DFT results

1. HgGdCsSe3 (Cmcm, orthorhombic): vdW-DF2 (remark: in its own antiferromagnetic order) net magnetic moment 0.00 μB per atom
2. MnB4 (P21/c, monoclinic): DFT (PBE) net magnetic moment 0.00 μB per atom
3. chalcopyrite GaCuS2 (I-42d, tetragonal): vdW-DF3-opt2, under hydrostatic pressure bulk modulus 81 GPa [observed: bulk modulus = 97 GPa (chalcopyrite)]
4. rhombohedral Bi2Se3: LAK, Reuss's bound, as under hydrostatic pressure bulk modulus 24 GPa [observed: bulk modulus = 53 GPa (rhombohedral tetradymite, 300 K, high-pressure powder XRD)]
5. joegoldsteinite (Cr2MnS4): r2SCAN meta-GGA net magnetic moment 0.86 μB per atom [observed: saturation moment per atom = 0.181 μB (spinel, 4.2 K, at 10 kOe)]
6. cubic HgTe (F-43m, cubic): DFT (PBEsol) lattice constant a 6.509 Å [observed: a = 6.41 Å (zincblende (B3))]
7. 312 MAX phase Ti3GeC2: RPBE elastic constant C33 308 GPa, elastic constant C44 122 GPa, elastic constant C66 126 GPa
8. rock-salt LiCl (Fm-3m): PET-MAD, harmonic, on a structure that the potential relaxed and DFT didn't (remark: without LO-TO splitting) highest zone-center phonon frequency 192 cm⁻¹ [observed: LiCl (Fm-3m): highest zone-centre phonon = 201 cm⁻¹ (film, far-infrared transmission)]
9. cubic Cu3N: BLYP highest phonon at Γ with LO-TO splitting 588 cm⁻¹, LO phonon at Γ 588 cm⁻¹
10. IrNb (P4/mmm, tetragonal): AM05 isotropic shear modulus 118 GPa, isotropic Young's modulus 310 GPa, isotropic Poisson's ratio 0.319, elastic constant C11 479 GPa, elastic constant C12 144 GPa, elastic constant C13 212 GPa [observed: Young's modulus = 268 GPa (L1_0)]
11. cubic V2MnO4: vdW-DF3-opt2 formation energy -2.21 eV per atom
12. PbCl2-type SnCl2: r²SCAN+D4 lattice constant a 7.941 Å, lattice constant b 4.307 Å, lattice constant c 9.437 Å [observed: a = 7.793, b = 4.43, c = 9.207 Å (diffraction, on the paper's own axes)]
13. NaCl-type ThN: DFT-LDA lattice constant a 5.098 Å [observed: a = 5.158 Å]
14. half-Heusler MnNiSb (F-43m): r²SCAN+rVV10 spin moment of Mn 3.85 μB, spin moment of Ni 0.19 μB [observed: ordered moment = 3.85 μB (half-Heusler, for Mn, spin moment only, XMCD sum rules), ordered moment = 0.19 μB (for Ni, 15 K, polarized neutron scattering)]
15. cubic Laves phase Al2La (Fd-3m, cubic): optB88-vdW formation energy -0.52 eV per atom [observed: formation enthalpy = -150.62 kJ/mol (298 K)]
16. TiRu2Si (Fm-3m, cubic): PBE0 volume 13.1 Å³ per atom